PET-OMat-S (machine-learned potential) run on In3GaAl2P6 (space group Cm), neutral point defect Vac_P (site 5 of 6), 36-atom cell, from the pure elements finished: defect formation energy = 2.3 eV
rMS-RPBEl run on Cs2MnFeC6N6 (space group I4/mmm), point defect B_C, 1 in 12 finished: density of states within about 0.4 eV of the Fermi energy = 0.134 states/eV per atom, spin polarization ratio near the Fermi energy = -90.97 %, net magnetic moment of the simulation cell (spin only) = 3 μB, largest atomic spin magnetic moment = 1.658 μB
DFT (PBEsol) run on Nb8Pt (space group I4/mmm) finished: E_form = -0.2 eV/atom
hybrid DFT (HSE06) run on Mg4In4Sn (space group I4/mmm) finished: density of states within about 0.2 eV of the Fermi energy = 0.385 states/eV per atom
DFT (r2SCAN) run on ScRhPtZn (space group F-43m), (110) surface, 6.6 Å film finished: vacuum work function = 4.2 eV
MACE-MPA-0 (machine-learned potential) run on CrPd4 (space group I4/m) (remark: not the ground state) finished: mean atomic volume = 15 Å³/atom
DFT (PBEsol) run on MnHfF6 (space group Fm-3m), neutral point defect Hf_i, 32-atom cell finished: net magnetic moment of the simulation cell (spin only) = 22 μB, largest atomic spin magnetic moment = 4.331 μB
mBEEF run on V3Ni (space group Pm-3n), point defect In_Ni, 1 in 8 finished: density of states within about 0.4 eV of the Fermi energy = 1.278 states/eV per atom
SevenNet-0 (machine-learned potential) run on Mo3Ru2Ni (space group P-6m2), neutral point defect Vac_Mo (next to 6 Mo, 3 Ni and 3 Ru), 54-atom cell, from the pure elements finished: defect formation energy = 1.6 eV
CAM-B3LYP run on Nb6Mn3O11 (space group P-3m1), neutral point defect Vac_O (next to 2 Mn and 2 Nb), 40-atom cell (remark: not the ground state) finished: computed largest E_g near the Fermi energy = 3.824 eV, computed energy separation between the highest filled and lowest empty states = 3.824 eV, net magnetic moment of the simulation cell (spin only) = 30 μB, largest atomic spin magnetic moment = 4.414 μB
hybrid DFT (HSE06) run on TaSi4C5 (space group P3m1) finished: density of states within about 0.4 eV of the Fermi energy = 0.153 states/eV per atom
DFT (PBEsol) run on Cd2Zn4SeTe5 (space group P1), substitutional boron impurity at the zinc site (site 1 of 4), 1 in 8 finished: substitutional energy = 3.1 eV
hybrid DFT (HSE06) run on AgZnGaSe3 (space group Cm), (010) surface, 8.0 Å film finished: surface energy σ = 0.3 J/m²
DFT (r2SCAN) run on Ca6InO8 (space group Fm-3m), neutral point defect H_i, 30-atom cell finished: greatest distance moved by any host atom = 0.467 Å
hybrid DFT (HSE06) run on NiGaF6 (space group R-3), point defect Ge_Ga, 1 in 4 finished: density of states within about 0.4 eV of the Fermi energy = 0.001 states/eV per atom, net magnetic moment of the simulation cell (spin only) = 5 μB, largest atomic spin magnetic moment = 1.809 μB
DFT (r2SCAN) run on Ir5RhAl6 (space group Cmmm), neutral N interstitial, 36-atom cell finished: density of states within about 0.4 eV of the Fermi energy = 0.245 states/eV per atom
DFT (PBEsol) run on Fe2Pd6Ag (space group C2/m) finished: mean atomic volume = 14 Å³/atom
DFT (PBEsol) run on Ba4IrCuZn2 (space group P-6m2), (11-20) surface plane, 11.1 Å film finished: surface energy σ = 0.6 J/m²
DFT (PBEsol) run on SiGe (space group Fmmm), (001) surface plane, 14.6 Å film, hydrogen-capped finished: EA = 3.9 eV
WC run on Pd4Au3Sn2 (space group C2/m) finished: density of states within about 0.2 eV of the Fermi energy = 0.317 states/eV per atom
HSEsol run on CaNi4Sn2 (space group I4/mcm), (101) surface, 10.9 Å film finished: computed energy gap = 0.0 eV
mBEEF run on Ba2ZrSnO6 (space group I4/mmm) finished: computed largest E_g near the Fermi energy = 4.671 eV, computed energy separation between the highest filled and lowest empty states = 4.671 eV; vs measured: BaZr0.5Sn0.5O3 (alloy, Pm-3m): band gap = 4.2 eV (UV-vis diffuse reflectance at room temperature)
DFT (r2SCAN) run on D022 NbPd3 (space group I4/mmm), V substituting for Pd (site 2 of 2), 1 in 27 finished: substitutional energy = 1.0 eV
DFT (PBEsol) run on SrAg6Sn2 (space group P4/mmm), neutral point defect Vac_Sr, 36-atom cell finished: density of states within about 0.4 eV of the Fermi energy = 0.335 states/eV per atom